## Rh3Ca2P (space group R-3m, No. 166)
BLYP results
mean atomic volume: 18 Å3/atom

## ZnCdMgO3 (space group P3m1, No. 156)
PBEsol results
bulk modulus B: 119 GPa

## Sn6O (space group P-31m, No. 162)
GFN1-xTB (tight binding) results
second-order elastic constant C44: 26.29 GPa
Poisson's ratio (Voigt–Reuss–Hill average): 0.432
polycrystalline longitudinal sound velocity: 4.803 km s⁻¹
vt (polycrystal): 1.659 km s⁻¹
θD from elastic constants: 214.0 K

## SnCoLa2 (space group R3m, No. 160), biaxial ε∥ = +1.6%, (11-20) plane
LDA results
mean atomic volume: 25 Å3/atom

## AlGa2In3P6 (space group C222, No. 21)
PBEsol results
hole effective mass (harmonic mean over directions): 0.194 m_e
arithmetic mean of the Voigt and Reuss shear moduli: 39.50 GPa
VRH-averaged elastic modulus E: 100.9 GPa
Poisson's ratio (Voigt–Reuss–Hill average): 0.277
Vickers hardness predicted by an empirical model: 5.964 GPa

## LaBN2 (space group R-3m, No. 166), (10-10) biaxial strain, ε∥ = -2.25%, ε⊥ = 0
TASK results
calculated bandgap: 4.5 eV

## Sc2PO (space group R-3m, No. 166)
HSE06 results
θD from elastic constants: 602.8 K

## AlCdZnNaSe3S (space group P1, No. 1)
MACE-MPA-0 (machine-learned potential) results
vt (polycrystal): 1.871 km s⁻¹
θD from elastic constants: 211.5 K

## SnCuF6 (space group P-1, No. 2), uniaxial [010] strain of -4.5%
r²SCAN results
lowest Γ-point phonon frequency excluding acoustic modes (imaginary reported as negative): 118.1 cm-1

## Ga2InP2As (space group I-4m2, No. 119)
GFN1-xTB (tight binding) results
bulk modulus B: 70 GPa

## Ta2O5 (tantalum pentoxide) (space group Pmmn, No. 59), biaxial ε∥ = +1.5%, (001) plane
LDA results
calculated bandgap: 2.1 eV
lab value: unstrained Ta2O5 (phase not stated): band gap 4.0 eV (approximate)

## LaYCN2O2 (space group P3m1)
HSE06 results
lowest Γ-point phonon frequency excluding acoustic modes (imaginary reported as negative): 107.6 cm-1

## SnAl2ZnN4 (space group I-4, No. 82)
r2SCAN+D3(BJ) results
calculated bandgap: 2.3 eV

## Ir2Mo (space group Cmcm, No. 63)
WC results
density of states within about 0.2 eV of the Fermi energy: 0.637 states/eV per atom

## RhNaRb2F6 (space group Fm-3m, No. 225), in the K2NaRhF6 lattice
PBEsol results
average nearest-neighbor distance: 2.191 Å
Rb-site bond length averaged over the 12 nearest neighbours: 2.953 Å

## YLaGeSe (space group R3m, No. 160)
r²SCAN results
remark: doubtful
resistivity ρ at 300 K: 67 uOhm cm

## GaCuBr4 (space group I-4, No. 82)
PET-OMAD-S+D3(BJ) (machine-learned potential) results
remark: without LO-TO splitting
highest optical phonon frequency at Γ: 260 cm-1

## Zn2Hg2CdS5 (space group R3m, No. 160)
Stillinger-Weber (force field) results
arithmetic mean of the Voigt and Reuss shear moduli: 31.43 GPa
VRH-averaged elastic modulus E: 83.46 GPa
second-order elastic constant C11: 128.1 GPa
second-order elastic constant C12: 59.32 GPa
second-order elastic constant C13: 55.89 GPa
second-order elastic constant C33: 129.0 GPa

## Sc2Rb2F4Br3Cl (space group I4mm, No. 107)
r²SCAN results
remark: doubtful
conduction-band effective mass: 1.75 m_e

## MoP2 (space group Cmc21), +1% biaxial strain in the (100) plane
PBEsol results
calculated bandgap: 0.0 eV
lab value: unstrained MoP2 (orthorhombic Cmc21): band gap 0 eV (metallic, no gap)

## GaZnLa (space group Imm2, No. 44)
PET-MAD-S 1.6 (machine-learned potential) results
θD from elastic constants: 222.3 K

## Sn2ZrS3Se3 (space group P3m1, No. 156)
HSE06+D3(BJ) results
E_form: -0.9 eV/atom

## BiFrBr6 (space group R-3, No. 148)
r²SCAN results
conduction-band effective mass: 1.49 m_e

## B19 PtTi, uniaxial [001] strain of +4.5%
MEAM (force field) results
mean atomic volume: 16 Å3/atom
lab value: unstrained PtTi (Pm-3m): volume 16.26 Å³/atom (diffraction)